Computed values

PET-OMAD-S (machine-learned potential) predicts that In3AlAs4 (Cc) has a volume of 26.8 A^3/atom.
SevenNet-0 (machine-learned potential) gives TiZr2Al intermetallic (R-3m, #166) (uniaxial strain ε = -1.6% along [11-20]) a volume of 20.1 A^3/atom.
PBEsol gives ordered Cd0.5Zn0.5S (P3m1, #156) a volume of 21.8 A^3/atom.
BLYP gives ZnO (zinc oxide) a volume of 12.8 A^3/atom. Experiment gives it a volume of 11.80 Å³/atom (diffraction).
PBEsol predicts that ordered W0.75Mo0.25O3 (P4mm, #99) (+1% isotropic strain within the (001) plane) has a volume of 14.1 A^3/atom.
r²SCAN gives Rh2S3 (R-3c) (at 6 GPa) a volume of 15.8 A^3/atom. As measured, Rh2S3 (Pbcn) at ambient pressure has a volume of 15.54 Å³/atom (diffraction).
PBEsol predicts that HfNb2Si6 (hafnium niobium silicide) (C222, #21) has a volume of 14.9 A^3/atom.
EAM (force field) gives L12 Au3Cu (uniaxial strain ε = -1% along [001]) a volume of 15.7 A^3/atom. Measurements on unstrained Au3Cu (Pm-3m) find a volume of 15.76 Å³/atom (diffraction).
PET-MAD-S 1.6+D3(BJ) (machine-learned potential) predicts that seifertite (SiO2) (Pbcn, #60) (pressure: 8 GPa) has a volume of 7.4 A^3/atom. Measurements on SiO2 (P3221) at ambient pressure find a volume of 12.57 Å³/atom (diffraction).
PET-OMat-S (machine-learned potential) gives sinoite (Si2N2O) (uniaxial strain ε = +2% along [001]) a volume of 12.3 A^3/atom. In the lab, unstrained Si2N2O (Cmc21) shows a volume of 11.76 Å³/atom (diffraction).
PBE+D3(BJ) predicts that MoSeTe (R3m, #160) has a volume of 21.8 A^3/atom.
r²SCAN gives purple plague (AuAl2) (Fm-3m) a volume of 18.0 A^3/atom. As measured, it has a volume of 18.00 Å³/atom (diffraction).
rev-vdW-DF2 gives SnHfS4 (P-3m1) a volume of 22.7 A^3/atom.
PET-OMat-S (machine-learned potential) gives BaN2 (barium nitride) (C2/c, #15) (uniaxial strain ε = -1.2% along [100]) a volume of 19.3 A^3/atom. In experiments on unstrained BaN2 (C2/c), the volume is 18.39 Å³/atom (295 K, diffraction).
MACE-MPA-0 (machine-learned potential) gives Ge3S2Te (I4/mmm) a volume of 22.8 A^3/atom.
LDA predicts that PbSi2S (Cm, #8) (pressure: 1.5 GPa) has a volume of 20.6 A^3/atom.
PET-MAD-S 1.6+D3(BJ) (machine-learned potential) predicts that HfSnTe2Se2 (C2, #5) (uniaxial strain ε = +1.5% along [100]) has a volume of 34.9 A^3/atom.
PBE+D3(BJ) gives Cd2SeSO8 (Amm2, #38) (+1.6% isotropic strain within the (001) plane) a volume of 14.2 A^3/atom.
rev-vdW-DF2 predicts that ZrWC2 (zirconium tungsten carbide) (P-6m2, #187) (-1.2% isotropic strain within the (0001) plane) has a volume of 11.5 A^3/atom.
PET-OMAD-S (machine-learned potential) gives Sn3GeSi2N8 (C2) (+0.8% uniaxial strain along [010]) a volume of 12.4 A^3/atom.
PBEsol predicts that A-type Eu2O3 has a volume of 14.0 A^3/atom. In experiments on Eu2O3 (Ia-3), the volume is 16.05 Å³/atom (diffraction).
PBE+U gives EuFe3Al2 intermetallic (P6/mmm, #191) a volume of 16.4 A^3/atom.
WC gives ordered Ga0.75Al0.25P0.75As0.25 (Cm, #8) a volume of 21.1 A^3/atom.
LDA gives Ge2Ga2S5 (P-3m1, #164) a volume of 18.2 A^3/atom.